Simulation summary

compound & symmetry & system & functional & remark & result & expt. \\
\hline
hafnium silicate & I4$_{1}$/amd & (110) face, 7.0 Å film & DFT (PBE) & - & ionization potential 7.84 eV & - \\
rubidium bromide & - & (001) surface slab, about 10 Å thick, with K for the outermost Rb & rSCAN & - & electron affinity 1.48 eV & - \\
InGa2AlO6 & R3 & - & PBEsol+D3(BJ) & - & computed widest gap near the Fermi level 2.653 eV; computed gap between filled and empty levels 2.653 eV & - \\
α-cadmium sulfate & Pmn2$_{1}$ & point defect In$_{\mathrm{Cd}}$, 1 in 4 & r2SCAN meta-GGA & - & computed widest gap near the Fermi level 2.200 eV; computed gap between filled and empty levels 0.000 eV & - \\
ScCu2InO4 & P-3m1 & N substituting for O (site 2 of 2), 25% N & r2SCAN meta-GGA & doubtful: the cell isn't fully relaxed & net spin moment of the cell 1 μB; largest spin moment on one atom 0.494 μB & - \\
IrNi2Cu & Pmmm & (110) surface, 8.4 Å film & PW91 & - & density of states within about 0.2 eV of the Fermi level 1.731 states/eV per atom & - \\
MgAl$_{2}$ & P$\bar{3}$m1 & - & EAM (force field) & - & volume 18.4 Å³/atom & - \\
pyrite-type CdSe2 & Pa-3 & (001) surface, 13.5 Å film & r2SCAN meta-GGA & - & ionization potential 5.24 eV & - \\
GaAlNAs & P3m1 & point defect Al$_{\mathrm{Ga}}^{0}$, 36-atom cell & r2SCAN+D3(BJ) & doubtful & density of states within about 0.4 eV of the Fermi level 0.095 states/eV per atom & - \\
PdTeSe & P3m1 & - & DFT-LDA & - & computed band gap 0.00 eV & - \\
Mg4I7Br & P3m1 & - & r2SCAN+rVV10 & - & computed band gap 4.04 eV & - \\
LaNdO3 & P3m1 & (11-20) surface, 3.8 Å film & MACE-MPA-0 (machine-learned potential) & - & surface energy 0.95 J/m2 & - \\
K8SnSi3O12 & Pm & - & SevenNet-0+D3(BJ) (machine-learned potential) & - & highest zone-centre vibration of the computed cell 903.5 cm⁻¹ & - \\
β-copper(I) iodide & P6$_{3}$mc & point defect I$_{\mathrm{i}}^{0}$, 36-atom cell, I-rich & PET-OMAD-S (machine-learned potential) & - & formation energy 1.85 eV & - \\
magnesium selenide & - & (11$\bar{2}$0) surface slab, about 8 Å thick & r2SCAN meta-GGA & - & electron affinity 3.05 eV & - \\
HfSnS2Se2 & C2 & Al substituting for Sn, 1 in 5 & DFT (PBE) & - & net spin moment of the cell 0.999 μB; largest spin moment on one atom 0.263 μB & - \\
AlB2-type titanium diboride & P6/mmm & vanadium substitutional on Ti, 1 in 8 & DFT (PBE) & - & density of states within about 0.4 eV of the Fermi level 0.189 states/eV per atom & - \\
Al$_{6}$Te$_{2}$SSe$_{3}$ & - & nanosheet & DFT (PBEsol) & - & computed band gap 1.91 eV & - \\
α-ZrSi & Pnma & (100) surface, 10.4 Å film & DFT (PBEsol) & - & mean distance to the nearest neighbour 2.560 Å; distance between the film's outermost nuclei 8.832 Å; shortest distance between two atoms 2.428 Å & - \\
cubic BaSnO3 & Pm-3m & - & DFT (PBEsol) & - & longitudinal speed of sound in a polycrystal 6.240 km/s; transverse speed of sound in a polycrystal 3.661 km/s; elastic Debye temperature 501.0 K & longitudinal speed of sound = 6.37 km/s (at 95% of full density, at room temperature, by ultrasonic pulse-echo, on a polycrystal), transverse speed of sound = 3.814 km/s (polycrystal, 95% dense, ultrasonic pulse-echo), Debye temperature = 497 K (cubic, single crystal, calorimetric, undoped, flux-grown, specific heat) \\
Ga$_{4}$AlP$_{4}$As & R3m & - & DFT (PBEsol) & - & lowest optical phonon at the zone centre (negative if imaginary) 52.67 cm⁻¹ & - \\
ilmenite-type lithium niobate & - & - & DFT (PBEsol) & - & shear modulus (Hill average) 39.93 GPa; Young's modulus (Hill average) 104.2 GPa; elastic constant C11 219.8 GPa; elastic constant C12 108.1 GPa; elastic constant C13 20.90 GPa; elastic constant C33 125.4 GPa & LiNbO3 (R3c): Young's modulus = 170 GPa; LiNbO3 (trigonal, R3c): shear modulus = 66.86 GPa (single crystal, 298 K, Hill average of single-crystal constants, adiabatic, ultrasonic pulse) \\
NbW$_{2}$MoSe$_{8}$ & Pmm2 & point defect Sb$_{\mathrm{W}}$ (site 2 of 2), 1 in 4 & r2SCAN+rVV10 & doubtful: it includes the strain energy of another functional's geometry & substitution energy 3.45 eV & - \\
Sn2SSe & Pmn21 & (100) surface, 8.2 Å film & DFT (PBEsol) & - & computed band gap 0.96 eV & - \\
1T-titanium diselenide & P$\bar{3}$m1 & - & DFT (PBEsol) & - & density of states within about 0.2 eV of the Fermi level 0.319 states/eV per atom; mean Fermi velocity 4.371 10⁵ m/s & - \\
HgZnSSe & P3m1 & (11$\bar{2}$0) face, 6.1 Å film & rSCAN & - & ionization potential 6.13 eV & - \\
cupric oxide & P4$_{2}$/mmc & (101) face, 10.1 Å film & PBEsol+D3(BJ) & - & work function 5.42 eV & CuO (C2/c): work function = 5.34 eV (photoemission) \\
orthorhombic palladium disulfide & - & nanosheet, 3 layers & rev-vdW-DF2 & - & cleavage energy 0.43 J/m2 & - \\
Al$_{2}$SbAs & P$\bar{4}$m2 & - & HSE06 hybrid DFT & - & computed widest gap near the Fermi level 1.341 eV; computed gap between filled and empty levels 1.341 eV & - \\
LuGa3 & Pm-3m & neutral Ga interstitial, 32-atom cell & PBEsol+D3(BJ) & doubtful & density of states within about 0.4 eV of the Fermi level 0.323 states/eV per atom & - \\
Ge$_{3}$Si & P$\bar{1}$ & point defect V$_{\mathrm{Ge}}^{0}$ (site 2 of 3), 32-atom cell & GFN1-xTB (tight binding) & - & computed gap between filled and empty levels 0.000 eV & - \\
TaNbCo$_{4}$ & F$\bar{4}$3m & point defect Al$_{\mathrm{Co}}$, 1 in 16 & PET-OMat-S (machine-learned potential) & - & substitution energy -0.76 eV & - \\